DFT results

- orthorhombic AgPaS₃ (Pmc2₁): r²SCAN heat of formation -1.19 eV/atom
- monoclinic KSrGeCl₅ (C2/c): r2SCAN+rVV10 electron band mass 1.90 m_0
- tetragonal CaAu₆Al (P4/mmm): r²SCAN main component V_zz of the EFG tensor at Ca 2.71 ×10²¹ V/m², η of the EFG at Ca 0.00, Ca quadrupolar coupling magnitude 2.68 MHz, highest ν_NQR(Ca) 0.573 MHz, main component V_zz of the EFG tensor at Al -0.70 ×10²¹ V/m², η of the EFG at Al 0.00
- monoclinic Ca₂Os₃B₅ (C2): r²SCAN average QTAIM charge of Ca 1.42 e, average QTAIM charge of Os -0.50 e, average QTAIM charge of B -0.27 e
- orthorhombic BaAgSn₂ (Cmcm), 119Sn Mössbauer resonance: r²SCAN average isomer shift relative to CaSnO₃ or SnO₂ 2.12 mm/s
- monoclinic BaSr₃P₂Br₂ (Cm): r2SCAN+rVV10 electron density-of-states effective mass 1.0 m_0, effective DOS N_c (T = 300 K) 2.6e+19 per cm³, splitting between the lowest and second-lowest conduction bands 0.53 eV, m_h 4.6 m_0, density-of-states mass m_d* for holes 8.7 m_0, effective density of states at the valence band edge at 300 K 6.4e+20 per cm³
- orthorhombic Sr₃Ag₁₁ (Immm): r²SCAN reflectivity for light of wavelength 450 nm 67 %, reflectivity for light of wavelength 550 nm 72 %, reflectivity for light of wavelength 633 nm 76 %, reflectivity for light of wavelength 650 nm 76 %
- Zr3Ir2PdIn2Al (Amm2): r²SCAN In quadrupolar coupling magnitude 171 MHz, highest ν_NQR(In) 28.2 MHz, main component V_zz of the EFG tensor at Al 1.13 ×10²¹ V/m², η of the EFG at Al 0.04, Al quadrupolar coupling magnitude 4.02 MHz, highest ν_NQR(Al) 1.21 MHz
- tetragonal Ba₅Sn₂Sb (I4/mcm), 121Sb Mössbauer resonance: r²SCAN antimony isomer shift referenced to InSb 1.05 mm/s, signed quadrupole coupling constant (QCC) of Sb -1.99 mm/s, main component V_zz of the EFG tensor at Sb 4.54 ×10²¹ V/m², η of the EFG at Sb 0.00
- monoclinic Mg₂Au₄Ga (C2/m): r²SCAN ε_2 at 0.5 eV excluding the intraband (Drude) term 69, ε_2 at 0.75 eV excluding the intraband (Drude) term 53, ε_2 at 1 eV excluding the intraband (Drude) term 36, ε_2 at 1.25 eV excluding the intraband (Drude) term 29, ε_2 at 1.5 eV excluding the intraband (Drude) term 29, ε_2 at 2 eV excluding the intraband (Drude) term 21
- C8H8CuN10O4 (P21/c): r2SCAN+rVV10 c-axis hole mass m_h,c 5.1 m_0
- hexagonal Ta₂Te₃Se (P6̄m2): r2SCAN+rVV10 main component V_zz of the EFG tensor at Se -8.62 ×10²¹ V/m², η of the EFG at Se 0.00
- triclinic Cr₃(P₂O₇)₂ (P1̄): r2SCAN+U saturation magnetisation μ_0M_s 0.099 T
- monoclinic SrP₅ (P2₁/m): r²SCAN shear modulus G 22.9 GPa, Young modulus 57.1 GPa, Poisson's ratio 0.25, density 2.96 g/cm³, K 29.2 GPa, universal anisotropic index 2.3
- tetragonal Rh₂HfAl (P4/mmm): r²SCAN heat of formation -1.01 eV/atom
- rhombohedral Cu₃Zn₂ (R3̄m): r²SCAN theoretical bandgap 0.00 eV
- tetragonal VRhPdZn (P4mm): r²SCAN largest on-site spin moment (sphere-integrated) 1.16 μ_B
- monoclinic K₂CuPt₂O₆ (C2/m): r²SCAN density 6.83 g/cm³
- Fe5Ni7 (C2/m): r²SCAN DOS at the Fermi level 0.64 per eV per atom
- rhombohedral NaTlCl₃ (R3): r2SCAN+rVV10 m_e* (∥ ab) 5.2 m_0, electron effective mass along c 4.6 m_0
- cubic Ni₉S₈ (Fm3̄m): r²SCAN average interband contribution to Im(ε) in the 800–2500 nm range 25
- Sr3Zn8In3 (Immm): r²SCAN reflectivity for light of wavelength 450 nm 69 %, reflectivity for light of wavelength 550 nm 71 %, reflectivity for light of wavelength 633 nm 72 %, reflectivity for light of wavelength 650 nm 72 %
- Ca2AgGa2 (C2/m): r²SCAN C_abs/V of a small sphere in water (400–700 nm) 25 μm²/μm³, C_abs/V of a small sphere in water (700–1350 nm) 6.3 μm²/μm³
- tetragonal Pu₅Os₃ (I4/mcm): r²SCAN volume 21.9 Å3/atom; vs experiment: volume 20.96 Å³/atom (diffraction)